formula  symmetry  case  experiment  method  result
alpha-Ta2C  -  -3.6% isotropic strain within the (0001) plane  unstrained Ta2C (P-3m1): density 15 g/cm³; unstrained Ta2C (hexagonal, P-3m1): a = 3.1, c = 4.93 Å  PBEsol  lattice parameter along the a axis 2.984 angstrom; lattice parameter c 5.028 angstrom; density ρ 16.02 g/cc; mean distance to the closest neighbouring atom 2.146 angstrom; minimum first-shell distance around C 2.146 angstrom; longest C bond length in the first coordination shell 2.146 angstrom
layered NbLiO2  -  -1.5% isotropic strain within the (0001) plane  unstrained NbLiO2 (P63/mmc): a = 2.9, c = 10.46 Å (experimental value quoted from earlier work)  PBEsol  lattice parameter along the a axis 2.848 angstrom; lattice parameter c 10.45 angstrom; density ρ 5.967 g/cc; mean distance to the closest neighbouring atom 2.093 angstrom; minimum first-shell distance around Nb 2.114 angstrom; longest Nb bond length in the first coordination shell 2.114 angstrom
IrAl3  P63/mmc  -3% biaxial strain in the (0001) plane  unstrained IrAl3 (Na3As type, P63/mmc): c = 7.756 Å  r2SCAN  lattice parameter along the a axis 4.142 angstrom; lattice parameter c 7.818 angstrom; density ρ 7.811 g/cc; mean distance to the closest neighbouring atom 2.485 angstrom; minimum first-shell distance around Al 2.391 angstrom; longest Al bond length in the first coordination shell 2.736 angstrom
NbTa2N3  R32  +3.6% isotropic strain within the (0001) plane  -  r2SCAN  lattice parameter along the a axis 5.284 angstrom; lattice parameter c 8.557 angstrom; density ρ 11.96 g/cc; mean distance to the closest neighbouring atom 2.257 angstrom; minimum first-shell distance around N 2.254 angstrom; longest N bond length in the first coordination shell 2.274 angstrom
wurtzite ZnSe  P63mc  -  a = 3.996, c = 6.54 Å (hexagonal), density 5.28 g/cm³ (wurtzite)  PBEsol  lattice parameter along the a axis 3.979 angstrom; lattice parameter c 6.540 angstrom; density ρ 5.345 g/cc; mean distance to the closest neighbouring atom 2.441 angstrom
AlB2  P6/mmm  -  a = 3.006 Å (hexagonal), density 3.19 g/cm³ (298 K)  PBEsol  lattice parameter along the a axis 2.998 angstrom; lattice parameter c 3.268 angstrom; density ρ 3.173 g/cc; mean distance to the closest neighbouring atom 1.947 angstrom; average distance from Al to its 12 nearest neighbors 2.380 angstrom
rock-salt NaF  Fm-3m  at 3 GPa  NaF (rock salt, Fm-3m) at ambient pressure: density 2.804 g/cm³ (X-ray density); NaF (villiaumite, Fm-3m) at ambient pressure: a = 4.619 Å  PBEsol  lattice parameter along the a axis 4.547 angstrom; density ρ 2.967 g/cc; mean distance to the closest neighbouring atom 2.273 angstrom; minimum first-shell distance around Na 2.273 angstrom; longest Na bond length in the first coordination shell 2.273 angstrom; ΔV/V -5.191 %
Ga3Ta  I4/mmm  +2.4% isotropic strain within the (001) plane  unstrained Ga3Ta (I4/mmm): a = 3.79, c = 8.94 Å (diffraction)  PBEsol  lattice parameter along the a axis 3.867 angstrom; lattice parameter c 8.529 angstrom; density ρ 10.16 g/cc; mean distance to the closest neighbouring atom 2.734 angstrom; minimum first-shell distance around Ta 2.734 angstrom; longest Ta bond length in the first coordination shell 2.878 angstrom